Calculated properties

HSE run on thorium hafnium nitride (ThHf2N4) in Cmcm finished: calculated direct band gap = 0.92 eV, calculated band gap including spin-orbit coupling = 0.43 eV, mass density = 11.57 g/cc, decomposition energy (negative if stable) = -34 meV per atom
HSE run on MnIrCl6 in C2 finished: calculated direct band gap = 0.59 eV
HSE run on lutetium tungstate in Pbcn finished: calculated direct band gap = 6.29 eV
HSE run on GaAlTe3 in Cc finished: calculated direct band gap = 1.84 eV
HSE run on ordered Hf0.5Ti0.5O2 in P21212 finished: calculated direct band gap = 4.34 eV, calculated band gap including spin-orbit coupling = 4.34 eV; vs experiment: Hf0.5Ti0.5O2 (orthorhombic, Pbcn): optical gap = 3.42 eV (film, annealed, indirect allowed transition, XPS Hf:Ti 0.38:0.62, optical absorption)
HSE run on Cd3TeSe2 in P3m1 finished: calculated direct band gap = 0.99 eV
HSE run on KC2O2N5 in P21/c finished: calculated direct band gap = 3.89 eV
HSE run on aluminum vanadium oxide (AlV3O9) in C2/c finished: calculated direct band gap = 3.90 eV
HSE run on BeGeN2 in Pna21 finished: calculated direct band gap = 5.03 eV; vs experiment: BeGeN2 (Pmc21): band gap = 4.9 eV (powder, diffuse reflectance)
HSE run on lanthanum bismuth titanium oxide (La2Bi2Ti3O12) in I4/mmm finished: calculated direct band gap = 3.82 eV
HSEsol run on rock-salt barium telluride in Fm-3m finished: calculated direct band gap = 2.58 eV, mass density = 5.21 g/cc, decomposition energy (negative if stable) = -297 meV per atom; vs experiment: density = 5.13 g/cm³ (298 K)
r2SCAN+rVV10 run on Cd4Te3Se in P-43m finished: calculated direct band gap = 1.02 eV